First-principles data

PBE+U run on delta-molybdenum mononitride (P6_3mc) finished: isotropic shear modulus = 140 GPa, isotropic Young's modulus = 345 GPa, isotropic Poisson's ratio = 0.228; vs expt.: shear modulus 190 GPa (ultrasonic sound velocities)
RPBE run on zinc blende gallium(III) antimonide finished: isotropic shear modulus = 28.1 GPa, isotropic Young's modulus = 68.3 GPa, isotropic Poisson's ratio = 0.216, elastic constant C11 = 67.0 GPa, elastic constant C12 = 26.7 GPa, elastic constant C13 = 26.7 GPa; vs expt.: shear modulus 35.4 GPa (zincblende, isotropic polycrystal average), Young's modulus 76 GPa (cubic, 298 K), Poisson's ratio 0.31 (zincblende), C11 88.39 GPa (298 K, ultrasonic wave velocities), C12 40.4 GPa (cubic, 298 K)
r²SCAN+D4 run on KTaO3 (Pm-3m) finished: isotropic shear modulus = 136 GPa, isotropic Young's modulus = 337 GPa, isotropic Poisson's ratio = 0.234, elastic constant C11 = 468 GPa, elastic constant C12 = 82.8 GPa, elastic constant C13 = 82.8 GPa; vs expt.: shear modulus 124 GPa, Young's modulus 316 GPa, Poisson's ratio 0.27, C11 393.6 GPa, C12 102.7 GPa (cubic perovskite, single crystal, Brillouin scattering)
revPBE run on CeCu2Si2 (I4/mmm) finished: isotropic shear modulus = 71.9 GPa, isotropic Young's modulus = 176 GPa, isotropic Poisson's ratio = 0.226, elastic constant C11 = 198 GPa, elastic constant C12 = 45.4 GPa, elastic constant C13 = 74.6 GPa
r²SCANh run on galenobismutite (PbBi2S4) (remark: it relaxed far from the starting structure) finished: isotropic shear modulus = 19.8 GPa, isotropic Young's modulus = 49.0 GPa, isotropic Poisson's ratio = 0.235, elastic constant C11 = 37.8 GPa, elastic constant C12 = 18.5 GPa, elastic constant C13 = 1.6 GPa
r²SCAN+D3 run on Mn3Al2Si3O12 (Ia-3d) (remark: D3 may have made this false) finished: isotropic shear modulus = 95.9 GPa, isotropic Young's modulus = 245 GPa, isotropic Poisson's ratio = 0.277, elastic constant C11 = 316 GPa, elastic constant C12 = 117 GPa, elastic constant C13 = 117 GPa; vs expt.: shear modulus 96.3 GPa (spessartite, garnet, single crystal, 298 K, 95 mol% spessartite), Poisson's ratio 0.274 (garnet, 298 K, Hill average from single-crystal constants, resonance), C11 309.5 GPa (spessartite, garnet, single crystal, 298 K, 95 mol% spessartite), C12 113.5 GPa (spessartite, garnet, single crystal, 298 K, 95 mol% spessartite)
revPBE+D3 run on AlB2-type HfB2 (P6/mmm) finished: isotropic shear modulus = 263 GPa, isotropic Young's modulus = 592 GPa, isotropic Poisson's ratio = 0.124, elastic constant C11 = 637 GPa, elastic constant C12 = 61.1 GPa, elastic constant C13 = 127 GPa; vs expt.: shear modulus 228 GPa, Young's modulus 480 GPa (hexagonal), Poisson's ratio 0.118
HSE06+D3 run on α-gallium(III) arsenate finished: isotropic shear modulus = 23.9 GPa, isotropic Young's modulus = 59.4 GPa, isotropic Poisson's ratio = 0.242, elastic constant C11 = 56.7 GPa, elastic constant C12 = 22.1 GPa, elastic constant C13 = 24.5 GPa; vs expt.: C11 59.32 GPa (single crystal, Brillouin spectroscopy), C12 21.1 GPa (single crystal, Brillouin spectroscopy)